{"formula": "Cu2NiSi", "sg": "F-43m", "case": "(110) surface, no spin", "xc": "r2SCAN", "electron work function [eV]": 4.95}
{"formula": "hexagonal Sc6RuSn2", "sg": "No. 189", "case": "nitrogen in an interstitial position", "xc": "r2SCAN", "single-atom nitrogen binding energy in the host [eV]": 3.23, "ΔV_rel(N_i) [Å³]": -0.7, "net spin moment change of the simulation cell after inserting one nitrogen atom [Bohr magnetons]": 0.25}
{"formula": "tetragonal Co11Ni2In", "sg": "No. 129", "xc": "r2SCAN", "mass density [g/cm3]": 8.77, "energy above the lowest-energy combination of other phases [meV per atom]": 65, "atomization energy per atom [eV atom⁻¹]": 4.52, "Fermi-level density of states [per eV per atom]": 0.66}
{"formula": "cubic PdSn2", "sg": "No. 225", "case": "(331) surface plane", "xc": "PBEsol", "electron work function [eV]": 4.36}
{"formula": "orthorhombic Cu2ZnGeSe2S2", "sg": "No. 31", "case": "(010) surface plane", "xc": "the study of adsorption in HSE06 (starting from r²SCAN's structures)", "H adsorption energy (HSE06) [eV]": 1.15}
{"formula": "monoclinic Li4ScHf2N5", "sg": "No. 14", "xc": "r2SCAN", "calculated band gap [eV]": 1.82}
{"formula": "orthorhombic MgCO3 (magnesium carbonate)", "sg": "No. 62", "case": "pH: 7", "xc": "a Pourbaix diagram (r²SCAN+rVV10, with tabulated energies of ions and oxides)", "aqueous decomposition free energy ΔG_pbx at 1.23 V and pH 7 [eV atom⁻¹]": 0.11, "mole fraction of constituent elements other than O and H leached or evolved as gas at 1.23 V, pH 7 [%]": 100, "volume of oxygen-bearing solid decomposition products relative to the original volume at 1.23 V and pH 7": 0.0}
{"formula": "Er2RhSi3", "sg": "Fddd", "case": "(112) surface", "xc": "r2SCAN", "surface energy per unit area [J m⁻²]": 1.43}
{"formula": "monoclinic Mg14SnTe16", "sg": "No. 8", "xc": "HSE06", "calculated band gap [eV]": 1.36}
{"formula": "monoclinic CaZn2MnN16H32Cl8", "sg": "No. 10", "xc": "r²SCAN+rVV10", "enthalpy of formation [eV atom⁻¹]": -0.55}
{"formula": "monoclinic ordered In0.875Al0.125S", "sg": "No. 6", "xc": "r²SCAN+rVV10", "enthalpy of formation [eV atom⁻¹]": -0.74}
{"formula": "Ba4AgMo5O20", "sg": "P-1", "xc": "r²SCAN+U", "remark": "the magnetic order is undecided", "maximum local magnetic moment [Bohr magnetons]": 0.45, "J_s [T]": 0.02, "energy of the lowest non-ferromagnetic order relative to the ferromagnetic state [meV per magnetic atom]": 0.0}
{"formula": "rhombohedral LaAgTi2O6", "sg": "No. 155", "xc": "HSE06", "calculated E_g^dir [eV]": 3.03}
{"formula": "rhombohedral ThHfCN", "sg": "No. 160", "case": "(10-14) surface plane", "xc": "r2SCAN", "surface energy per unit area [J m⁻²]": 1.26}
{"formula": "orthorhombic V2SiO4", "sg": "No. 51", "case": "neutral silicon monovacancy, in the silicon-rich limit", "xc": "r2SCAN", "ΔE_f [eV]": 2.35}
{"formula": "tetragonal KHf2Ta7C9", "sg": "No. 123", "xc": "r2SCAN", "enthalpy of formation [eV atom⁻¹]": -0.64}
{"formula": "tetragonal BeGa2GeAs4", "sg": "No. 121", "xc": "r2SCAN", "shallow-donor binding energy in the hydrogenic effective-mass approximation [meV]": 18.2, "hydrogenic donor radius [Å]": 30.7, "static relative permittivity ε_r screening a point charge": 12.9}
{"formula": "trigonal Zr3O", "sg": "No. 150", "xc": "r2SCAN", "shear modulus μ [GPa]": 64, "Young modulus [GPa]": 166}
{"formula": "Ge3Si5", "sg": "Pmma", "xc": "r²SCAN+rVV10", "mass density [g/cm3]": 3.55, "energy above the lowest-energy combination of other phases [meV per atom]": 8, "atomization energy per atom [eV atom⁻¹]": 4.53}
{"formula": "Ba2RuTaO6", "sg": "Fm-3m", "case": "neutral O vacancy", "xc": "r2SCAN", "change in total supercell magnetisation on introducing a vacancy [Bohr magnetons]": 0.00}
{"formula": "monoclinic PtMo2O8", "sg": "No. 15", "xc": "HSE06", "magnetic moment [μ_B/atom]": 0.00}
{"formula": "orthorhombic Mn2Fe7Si3", "sg": "No. 63", "case": "(010) surface plane", "xc": "RPBE", "RPBE molecular adsorption energy of N2 [eV]": -0.36}
{"formula": "orthorhombic AcSCl", "sg": "No. 62", "case": "sulfur monovacancy", "xc": "the study of a defect in DD-RSH-CAM (with r²SCAN+rVV10's lattice and size correction)", "deepest defect level from the nearest band edge (DD-RSH-CAM) [eV]": 1.51, "DD-RSH-CAM donor ionisation energy E_CBM − E_D of the anion vacancy [eV]": 1.08}
{"formula": "monoclinic Gd3Bi3Cd2TeO13", "sg": "No. 12", "xc": "r2SCAN", "remark": "the magnetic order is undecided", "magnetic moment [μ_B/atom]": 0.00}